Computed values

| Formula | Symmetry | System | Theory | Remark | Result | observed |
|---|---|---|---|---|---|---|
| rhombohedral Ru-Rh-Co-Al compound Ru2RhCoAl4 | R3m, no. 160 | - | r²SCAN | - | density of states N(E) averaged over approximately EF ± 0.4 eV 0.447 states/eV per atom | - |
| hexagonal calcium zinc germanide (CaZnGe) | P-6m2, no. 187 | - | r²SCAN | - | cell parameter a 4.234 Å; lattice parameter c 12.69 Å | - |
| tetragonal Ag2SbAlTe4 | I-4, no. 82 | Zn_Ag center (site 2 of 2), 1/10 substitution | SCAN+rVV10 | doubtful: it includes the strain energy of another functional's geometry | ΔE_sub 0.04 eV | - |
| ThIrSi3 | I4mm | (100) surface, 8.5 Å film | r²SCAN | - | density of states N(E) averaged over approximately EF ± 0.2 eV 0.302 states/eV per atom | - |
| trigonal rubidium plutonium chloride (Rb2PuCl6) | P-3m1, no. 164 | (10-10)-oriented surface, 6.3 Å thick | PBEsol+U | doubtful: it includes the strain energy of another functional's geometry | E_surf 0.09 J m⁻² | - |
| tetragonal indium gallium phosphide (In4GaP5) | I-4, no. 82 | (100)-oriented surface, 18.3 Å thick | HSE03 | - | electron affinity χ 3.27 eV | - |
| trigonal HfZrCSb | P-3m1, no. 164 | (11-20)-oriented surface, 8.5 Å thick | r²SCAN | - | work function 3.96 eV | - |
| GaAlNSb | Cc | (010) surface, 3.7 Å film | LDA | - | E_vac − E_VBM 5.39 eV | - |
| monoclinic La-Pd-Zn compound La3PdZn | C2/m, no. 12 | - | SG4 | - | density of states N(E) averaged over approximately EF ± 0.2 eV 0.971 states/eV per atom | - |
| monoclinic WMoS2Se2 | C2/m, no. 12 | sheet, N = 3 layers | LDA (VWN) | - | calculated minimum direct band gap 1.548 eV | WMoS2Se2 (alloy, P63/mmc): optical gap = 1.74 eV (nanostructure, UV-Vis absorbance) |
| orthorhombic zirconium antimonide (ZrSb) | Cmcm, no. 63 | (010)-oriented surface, 10.4 Å thick | r²SCAN | - | E_surf 0.92 J m⁻² | - |
| ScAlGa2Nb4O16 | P1 | - | r²SCAN | - | calculated bandgap 3.62 eV | - |
| orthorhombic W-Ru-Co-Ni compound W8Ru6CoNi | Cmmm, no. 65 | - | LDA | - | density of states N(E) averaged over approximately EF ± 0.4 eV 0.835 states/eV per atom | - |
| CrOF3 | P41 | neutral O vacancy, 40-atom cell | PBEsol | - | net spin magnetic moment per cell 10 Bohr magnetons; maximum site-projected spin moment 2.251 Bohr magnetons | - |
| A15 Nb3Pt | - | Cu_Nb center, 1/24 substitution | r²SCAN | - | density of states N(E) averaged over approximately EF ± 0.4 eV 0.914 states/eV per atom | - |
| orthorhombic gallium aluminum sulfide (GaAlS3) | Pnma, no. 62 | - | r²SCAN | - | calculated minimum direct band gap 3.227 eV | - |
| monoclinic Sb3AsTe3 | C2/m, no. 12 | neutral Li_i center, pure-element reservoirs, 42-atom supercell | BEEF-vdW | doubtful: it includes the strain energy of another functional's geometry | energy of formation -0.43 eV | - |
| hexagonal titanium zinc nitride (Ti3ZnN) | P6_3/mmc, no. 194 | (10-10)-oriented surface, 19.6 Å thick | HSE06 | - | work function 4.34 eV | - |
| monoclinic Rh-Pt compound Rh3Pt5 | C2, no. 5 | - | r2SCAN+SOC | - | density of states N(E) averaged over approximately EF ± 0.4 eV 1.460 states/eV per atom | - |
| rhombohedral magnesium nickel boride (Mg2Ni3B) | R-3m, no. 166 | neutral Ni_Mg center, 24 atoms/cell | r²SCAN | - | density of states N(E) averaged over approximately EF ± 0.4 eV 0.559 states/eV per atom | - |
| monoclinic La-Rh-In compound La2Rh2In3 | C2/m, no. 12 | (100)-oriented surface, 14.1 Å thick | r2SCAN+SOC | doubtful: it includes the strain energy of another functional's geometry | E_surf 0.96 J m⁻² | - |
| monoclinic indium gallium phosphide (In3Ga5P8) | Cm, no. 8 | Si_Ga center (site 2 of 5), 1/15 substitution | DD-r2SCANH | - | calculated electronic gap between occupied and empty levels 0.000 eV | - |
| trigonal HfZr3S7Se | P3m1, no. 156 | Sc_Zr center (site 1 of 3), 1/9 substitution | rev-vdW-DF2 | - | calculated electronic gap between occupied and empty levels 0.000 eV | - |
| Sc6InS4 | P21/m | neutral In interstitial, 44-atom cell, from the pure elements | HSE06 | doubtful: it includes the strain energy of another functional's geometry | energy of formation 3.59 eV | - |